Calculated properties

1. CoNiTe$_2$ (P$\bar{3}$m1): CHGNet 0.3.0 (machine-learned potential) (remark: without LO-TO splitting) highest Γ-point phonon frequency 239 cm⁻¹
2. Cu$_3$Ni (Fm$\bar{3}$m): EAM (force field) (remark: without LO-TO splitting) highest Γ-point phonon frequency 227 cm⁻¹
3. Se$_5$TaV (Pmm2): PET-MAD-S 1.6 (machine-learned potential) (remark: without LO-TO splitting) highest Γ-point phonon frequency 461 cm⁻¹
4. GaTe, sheet: PET-OMat-S (machine-learned potential) (remark: without LO-TO splitting) highest Γ-point phonon frequency 268 cm⁻¹
5. Ga2LuO6Y (Imm2, no. 44), on the lattice of LuYAl2O6: PBEsol (remark: without LO-TO splitting) highest Γ-point phonon frequency 806 cm⁻¹
6. MgGeN2 (P3m1): PBEsol (remark: without LO-TO splitting) highest Γ-point phonon frequency 817 cm⁻¹
7. Fe$_2$MnNi$_8$Pt (Pmmm): MACE-MPA-0 (machine-learned potential) (remark: without LO-TO splitting) highest Γ-point phonon frequency 260 cm⁻¹
8. LaBO3 (Pnma), at 3 GPa: SevenNet-0 (machine-learned potential) (remark: without LO-TO splitting) highest Γ-point phonon frequency 1337 cm⁻¹
9. AgMg (Pm$\bar{3}$m): vdW-DF-cx (remark: without LO-TO splitting) highest Γ-point phonon frequency 218 cm⁻¹
10. ordered InGa$_{0.5}$Al$_{0.5}$O$_{3}$ (P-6m2): PBE+D3(BJ)-ATM (remark: without LO-TO splitting) highest Γ-point phonon frequency 710 cm⁻¹
11. Pb2SSe (P4/nmm), +2.25% shear strain between [100] and [001]: rVV10 (remark: without LO-TO splitting) highest Γ-point phonon frequency 178 cm⁻¹
12. Be3In (P-6m2): PBEsol (remark: without LO-TO splitting) highest Γ-point phonon frequency 598 cm⁻¹
13. AlMoRu$_2$ (Fm$\bar{3}$m): LDA (remark: without LO-TO splitting) highest Γ-point phonon frequency 320 cm⁻¹
14. Ni2SSe (P-6m2), at 1.5 GPa: PBEsol (remark: without LO-TO splitting) highest Γ-point phonon frequency 250 cm⁻¹
15. 2H-SSeW, under +1.5% shear between [1$\bar{1}$00] and [11$\bar{2}$0]: PBE+D3(BJ) (remark: without LO-TO splitting) highest Γ-point phonon frequency 416 cm⁻¹; vs experiment: SSeW (Janus 2H-type monolayer, P3m1): highest zone-centre phonon = 420 cm⁻¹ (monolayer, 298 K, Raman)
16. Ge$_3$Ni$_4$Pt$_4$Si$_5$ (Pm): MACE-MPA-0 (machine-learned potential) (remark: without LO-TO splitting) highest Γ-point phonon frequency 412 cm⁻¹
17. GeO$_4$Ti (Cmmm), same cell size and shape as SnGeO$_4$: PBE (remark: without LO-TO splitting) highest Γ-point phonon frequency 680 cm⁻¹
18. BClN$_2$Na$_4$ (P4/mmm), same cell size and shape as Cu$_4$BN$_2$Cl: PBEsol (remark: without LO-TO splitting) highest Γ-point phonon frequency 1668 cm⁻¹
19. Cu$_3$In$_2$O$_6$Sc (C2/m): MACE-MPA-0 (machine-learned potential) (remark: without LO-TO splitting) highest Γ-point phonon frequency 651 cm⁻¹
20. yttrium trifluoride (YF$_3$) (Pm$\bar{3}$m), starting from the Pm-3m structure: PBEsol (remark: without LO-TO splitting) highest Γ-point phonon frequency 426 cm⁻¹; vs experiment: YF3 (Pnma): highest zone-centre phonon = 514 cm⁻¹ (295 K, polarized Raman)
21. HSeY (P$\bar{6}$m2), under biaxial strain of +1.5% in the (0001) plane, other dimensions fixed: PBE (remark: without LO-TO splitting) highest Γ-point phonon frequency 984 cm⁻¹
22. In3GaSe3S (P3m1), at 2 GPa: r2SCAN+D3(BJ) (remark: without LO-TO splitting) highest Γ-point phonon frequency 290 cm⁻¹
23. L10 FeNi (P4/mmm), ε = -3% along [110], all other strain components zero: PBEsol (remark: without LO-TO splitting) highest Γ-point phonon frequency 316 cm⁻¹
24. 3C-SiC (F-43m), +3% uniaxial strain along [110], other dimensions held: SevenNet-l3i5 (machine-learned potential) (remark: without LO-TO splitting) highest Γ-point phonon frequency 680 cm⁻¹; vs experiment: unstrained SiC (3C (zinc blende), F-43m): highest zone-centre phonon = 797.5 cm⁻¹ (292 K, FTIR reflectance)
25. Hf3TiS8, sheet, +1% biaxial strain in its plane: PBEsol (remark: without LO-TO splitting) highest Γ-point phonon frequency 341 cm⁻¹
26. Ga3AlAs4 (P3m1): GFN1-xTB (tight binding) (remark: without LO-TO splitting) highest Γ-point phonon frequency 329 cm⁻¹
27. InGa4AlN6 (P3m1): SevenNet-l3i5 (machine-learned potential) (remark: without LO-TO splitting) highest Γ-point phonon frequency 755 cm⁻¹
28. AlIn (Pm$\bar{3}$m), same cell size and shape as InSn: MACE-MPA-0 (machine-learned potential) (remark: without LO-TO splitting) highest Γ-point phonon frequency 100 cm⁻¹
29. Al2AsSb (R3m), +2.4% biaxial strain in the (10-10) plane: SevenNet-0 (machine-learned potential) (remark: without LO-TO splitting) highest Γ-point phonon frequency 295 cm⁻¹
30. CdI2-type hafnium(IV) selenide, under biaxial strain of +3% in the (0001) plane, other dimensions fixed: PBE+D3(BJ) (remark: without LO-TO splitting) highest Γ-point phonon frequency 204 cm⁻¹
31. GeSi$_2$ (P3m1), -2.4% (11$\bar{2}$0) biaxial strain: revPBE (remark: without LO-TO splitting) highest Γ-point phonon frequency 493 cm⁻¹
32. N$_2$NbTa (P3m1): MACE-MPA-0 (machine-learned potential) (remark: without LO-TO splitting) highest Γ-point phonon frequency 480 cm⁻¹